{"compound": "In4GaP5", "space_group": "No. 119", "method": "DFT (PBEsol)", "volume [Å³/atom]": 24.3}
{"compound": "WC-type VN", "space_group": "No. 187", "experimental value": "VN (Fm-3m): volume = 8.77 Å³/atom (diffraction)", "method": "DFT (PBEsol)", "volume [Å³/atom]": 8.4}
{"compound": "TiGeO4", "space_group": "I-4m2", "method": "DFT (PBEsol)", "volume [Å³/atom]": 11.0}
{"compound": "Ca2AlF8", "space_group": "C2/m", "method": "PET-MAD-S 1.6 (machine-learned potential)", "volume [Å³/atom]": 12.7}
{"compound": "NaSi6", "space_group": "Cmcm", "method": "GFN1-xTB (tight binding)", "volume [Å³/atom]": 20.3}
{"compound": "ZrTaSi", "space_group": "No. 189", "method": "r2SCAN meta-GGA", "volume [Å³/atom]": 17.9}
{"compound": "CuPtNi2Al4", "space_group": "C2/m", "method": "PET-OMat-S (machine-learned potential)", "volume [Å³/atom]": 13.0}
{"compound": "LuScNiGa", "space_group": "No. 139", "method": "SevenNet-0 (machine-learned potential)", "volume [Å³/atom]": 18.4}
{"compound": "LaPtSiGe", "space_group": "No. 38", "method": "r2SCAN meta-GGA", "volume [Å³/atom]": 20.4}
{"compound": "TiNbMoCo", "space_group": "No. 44", "method": "MACE-MPA-0 (machine-learned potential)", "volume [Å³/atom]": 15.3}
{"compound": "CdZn4Se3Te2", "space_group": "No. 5", "method": "DFT (PBEsol)", "volume [Å³/atom]": 25.5}
{"compound": "TiTa5", "space_group": "P21/m", "method": "r2SCAN+D3(BJ)", "volume [Å³/atom]": 17.6}
{"compound": "TaNb3Ru2", "space_group": "No. 38", "method": "MACE-MPA-0 (machine-learned potential)", "volume [Å³/atom]": 16.6}
{"compound": "Al5As4Sb", "space_group": "Imm2", "method": "GFN1-xTB (tight binding)", "volume [Å³/atom]": 22.3}
{"compound": "FrLi2AgS2", "space_group": "No. 12", "method": "PET-MAD-S 1.6 (machine-learned potential)", "volume [Å³/atom]": 32.9}
{"compound": "Hf6PdGa2", "space_group": "No. 189", "method": "DFT (PBEsol)", "volume [Å³/atom]": 19.3}
{"compound": "MgGe2O5", "space_group": "C2/c", "method": "N12", "volume [Å³/atom]": 11.1}
{"compound": "LiFeHfTiO6", "space_group": "No. 146", "method": "r2SCAN meta-GGA", "volume [Å³/atom]": 10.7}
{"compound": "Y3Zn2Al3", "space_group": "No. 63", "method": "DFT (PBEsol)", "volume [Å³/atom]": 21.0}
{"compound": "Zn2AgF5", "space_group": "No. 63", "method": "r2SCAN meta-GGA", "volume [Å³/atom]": 12.9}
{"compound": "AlB2P2As", "space_group": "No. 5", "method": "PET-MAD-S 1.6 (machine-learned potential)", "volume [Å³/atom]": 14.9}
{"compound": "ZrIrNiAl", "space_group": "No. 216", "method": "r2SCAN meta-GGA", "volume [Å³/atom]": 15.1}
{"compound": "Li2TeF6", "space_group": "No. 149", "method": "DFT (PBEsol)", "volume [Å³/atom]": 12.1}
{"compound": "Cr3Au5", "space_group": "Cmmm", "method": "r2SCAN meta-GGA", "remark": "not the ground state", "volume [Å³/atom]": 17.1}